DFT results

rev-vdW-DF2 predicts that MgSn3 (space group I4/mmm) has a formation energy from the elements of -0.1 eV/atom.
DFT (r2SCAN) predicts that CsTlSe (space group C2/m) has an electron band mass of 0.54 m_e.
DFT (LDA) gives Ni5CuAl4 (space group P4/mmm) (remark: doubtful: it includes the strain energy of another functional's geometry) a formation energy from the elements of -0.6 eV/atom.
DFT (PBEsol) predicts that InSnSb (space group P3m1) (-0.75% uniaxial strain along [0001]) (remark: doubtful) has a Fermi-surface average of vF of 8.543 10⁵ m/s.
DFT (r2SCAN) predicts that ordered Mg0.5Cd0.25Zn0.25Te (space group Pmm2) (+1.12% shear, axes [010] and [100]) has a frequency of the lowest Γ-point optical mode (negative values denote imaginary frequencies) of 36.74 1/cm, a mean electronic dielectric constant ε∞ of 6.175 and a mean long-wavelength refractive index of 2.485.
DFT (r2SCAN) gives NbRu4Mo (space group P-6m2) a basal-plane ρe-ph at room temperature of 21.72 μΩ·cm, a c-axis resistivity due to electron-phonon scattering at room temperature of 9.390 μΩ·cm, an electron-phonon coupling constant λ of 0.300 and a mean free path of electrons at room temperature of 10.63 nm.
DFT (r2SCAN) predicts that C40 CrSi2 (space group P6222) (-1% (0001) biaxial strain) (remark: without LO-TO splitting) has an ω_max(Γ) of 500 1/cm. When CrSi2 (P6222) is measured, the highest zone-centre phonon is 456 cm⁻¹ (the highest Raman-active mode, at 295 K, by Raman spectroscopy, on a single crystal).
DFT (PBEsol) predicts that BaPbLu4O8 (space group Amm2) (-1.5% biaxial strain in the (001) plane) has a frequency of the lowest Γ-point optical mode (negative values denote imaginary frequencies) of 27.71 1/cm, a mean electronic dielectric constant ε∞ of 5.043 and a mean long-wavelength refractive index of 2.246.
DFT (r2SCAN) gives Ta2W4Mo (space group R-3m) a frequency of the lowest Γ-point optical mode (negative values denote imaginary frequencies) of 134.2 1/cm.
DFT (PBEsol) gives ordered Sc0.5Al0.25Ga0.25N (space group C2/m) (+2.4% (001) biaxial strain, out-of-plane dimension fixed) (remark: without LO-TO splitting) an ω_max(Γ) of 624 1/cm.
TPSS predicts that NbTiZnIn (space group P4mm) has a cell volume per atom of 17 Å³ per atom.
DFT (r2SCAN) gives spinel Mg2GeO4 a static relative permittivity of 8.
DFT (r2SCAN) predicts that Ta4C2PS (space group P-6m2) has a formation energy from the elements of -0.8 eV/atom.
DFT (PBEsol) predicts that Ti4In3 (space group P6/mmm) has a C33 of 211.6 GPa, a C44 of 72.86 GPa, a Poisson's ratio from the Hill-averaged bulk and shear moduli of 0.222, a longitudinal wave velocity of the polycrystalline aggregate of 5.494 km s⁻¹, a vt (polycrystal) of 3.284 km s⁻¹ and a Debye temperature from elastic wave velocities of 408.8 K.
DFT (r2SCAN) gives CoCu3 (space group R-3m) (fixed CoPt3 cell) (remark: without LO-TO splitting) an ω_max(Γ) of 150 1/cm.
DFT (r2SCAN) predicts that ordered Na2AgBr2.5Cl0.5 (space group Cmmm) has a static relative permittivity of 11.
PET-OMat-S (machine-learned potential) predicts that AlN (space group Fm-3m) (-1.2% biaxial strain in the (001) plane) has an energy relative to the unstrained structure of 3.179 meV per atom and an average in-plane normal stress (+ tensile, − compressive) of -5.277 GPa.
DFT (PBEsol) gives NbRu2RhAl2 (space group P4mm) (remark: without LO-TO splitting) an ω_max(Γ) of 380 1/cm.
PET-MAD-S 1.6 (machine-learned potential) predicts that ordered Mg0.5Hg0.5Te (space group P3m1) has a frequency of the lowest Γ-point optical mode (negative values denote imaginary frequencies) of 21.77 1/cm.
GLLB-SC predicts that CaZrH6 (space group Fm-3m) has a mh* (harmonic average over directions) of 1.226 m_e.
HSEsol+SOC predicts that Ta6AgPd3 (space group Amm2) (fixed Ta6AgAu3 cell) has a near-Fermi-level density of states (DOS, window half-width ≈ 0.2 eV) of 0.511 states/eV per atom.
DFT (r2SCAN) predicts that VPd3 (space group Pm-3m) (+2.4% (111) biaxial strain, out-of-plane dimension fixed) (remark: not the ground state; without LO-TO splitting) has an ω_max(Γ) of 194 1/cm.
SevenNet-0 (machine-learned potential) predicts that HfGeO4 (space group I-4m2) (remark: without LO-TO splitting) has an ω_max(Γ) of 698 1/cm.
DFT (PBEsol) gives Ga3Al2BN6 (space group P3m1) a vt (polycrystal) of 3.788 km s⁻¹ and a Debye temperature from elastic wave velocities of 584.9 K.